{"compound": "GeSi3C3Sn", "space_group": "P3m1", "system": "B substituting for C (next to 3 Si and 1 Sn), 1 in 12", "method": "DFT (PBE)", "unit cell dimension a [Å]": 3.383, "unit-cell parameter c [Å]": 11.61, "mean distance between the dopant and its 4 nearest neighbours [Å]": 2.087, "lattice volume change on a per-atom basis [%]": 0.837}
{"compound": "TaMo3Se8", "system": "neutral Se-site vacancy (site 4 of 4) in a sheet, 36-atom host supercell", "method": "r²SCAN+SOC", "remark": "doubtful", "WF [eV]": 5.5}
{"compound": "monoclinic YSc2AlN4", "space_group": "#12", "method": "DFT (PBE)", "volume per atom [A^3/atom]": 12}
{"compound": "GeBiSbTeSe3", "system": "sheet", "method": "HSE06@PBE", "remark": "doubtful", "ionization potential (IP) [eV]": 5.9}
{"compound": "rammelsbergite (NiAs2)", "space_group": "#58", "method": "DFT-LDA", "DOS within ~0.2 eV of E_F [states/eV per atom]": 0.410}
{"compound": "wurtzite CdSe", "system": "(10-10) surface plane, slab thickness = 11.2 Å", "method": "DFT (PBEsol)", "surface energy γ [J m⁻²]": 0.3}
{"compound": "Au2Ag7In2Sn", "space_group": "Amm2", "method": "r2SCAN meta-GGA", "DOS within ~0.4 eV of E_F [states/eV per atom]": 0.253}
{"compound": "InGa4N5", "space_group": "I-4", "system": "neutral He interstitial, 30-atom cell", "lab value": "InGa4N5 (alloy, P63mc): band gap 2.58 eV (film, 51 nm, band-edge photoluminescence peak)", "method": "HSE06@PBE", "calculated largest eigenvalue gap in the neighborhood of the Fermi level [eV]": 2.397, "calculated energy separation between the highest filled and lowest empty states [eV]": 2.397}
{"compound": "NiGa2S4", "space_group": "P-3m1", "system": "sheet, 1 layer", "method": "r2SCAN meta-GGA", "remark": "not the ground state", "net magnetization [Bohr magnetons per atom]": 0.3}
{"compound": "SnSiC2", "space_group": "P3m1", "method": "HSE06@PBE", "calculated direct band gap [eV]": 2.829}
{"compound": "Cu2O", "space_group": "Pn-3m", "lab value": "band gap 2.02 eV", "method": "DFT-LDA", "calculated band gap E_g [eV]": 0.6}
{"compound": "monoclinic W3Mo2N5", "space_group": "#8", "system": "neutral interstitial B atom, 30-atom host supercell", "method": "DFT-LDA", "DOS within ~0.4 eV of E_F [states/eV per atom]": 0.408}
{"compound": "monoclinic W3ZrGeSi4", "space_group": "#8", "method": "rev-vdW-DF2", "volume per atom [A^3/atom]": 15}
{"compound": "WMoSi4", "space_group": "C2/m", "system": "(100) surface, 3.9 Å film", "method": "DFT (PBEsol)", "remark": "doubtful: it includes the strain energy of another functional's geometry", "surface energy γ [J m⁻²]": 2.6}
{"compound": "hexagonal Na3P", "space_group": "#194", "system": "(0001) surface plane, slab thickness = 17.5 Å", "method": "HSE06@PBE", "remark": "doubtful: the k-mesh, or the interpolation on it, may be too coarse", "electron affinity [eV]": 2.0}
{"compound": "cubic Rh3Pt", "space_group": "#221", "method": "DFT (PBEsol)", "mass per unit volume [g/cm3]": 15.09, "average nearest-neighbor distance ⟨d_NN⟩ [Å]": 2.696, "unit cell dimension a [Å]": 3.813, "avg. distance from Pt to its 12 NNs [Å]": 2.696, "avg. distance from Rh to its 12 NNs [Å]": 2.696}
{"compound": "monoclinic WIrO4", "space_group": "#14", "method": "TPSS", "remark": "doubtful: it includes the strain energy of another functional's geometry", "E_f [eV atom⁻¹]": -1.3}
{"compound": "CoNiSi2", "space_group": "Pmn21", "system": "(010) surface, 5.2 Å film", "method": "r2SCAN meta-GGA", "WF [eV]": 5.0}
{"compound": "tetragonal LiAgCl2", "space_group": "#123", "system": "(110) surface plane, slab thickness = 10.7 Å", "method": "HSE06@PBE", "calculated direct band gap [eV]": 4.356}
{"compound": "monoclinic Hf4S3Se5", "space_group": "#8", "system": "sheet, 1 layer thick", "method": "HSE06@PBE", "ionization potential (IP) [eV]": 6.1}
{"compound": "monoclinic MoP2", "space_group": "#12", "system": "(100) surface plane, slab thickness = 11.1 Å", "method": "DFT (PBE)", "remark": "doubtful: it includes the strain energy of another functional's geometry", "surface energy γ [J m⁻²]": 1.5}
{"compound": "tetragonal Cs2RbTaO8", "space_group": "#121", "system": "As-on-O substitution (7-fold site), 1 of 16 replaced", "method": "DFT (PBE)", "net spin magnetic moment per cell [μ_B]": 1, "largest single-site spin moment (m_max) [μ_B]": 0.843}
{"compound": "orthorhombic PdS2", "method": "rVV10", "DOS within ~0.4 eV of E_F [states/eV per atom]": 0.163}
{"compound": "rhombohedral Cd2TiSnO6", "space_group": "#146", "method": "DFT (PBE)", "remark": "doubtful: it includes the strain energy of another functional's geometry", "E_f [eV atom⁻¹]": -1.8}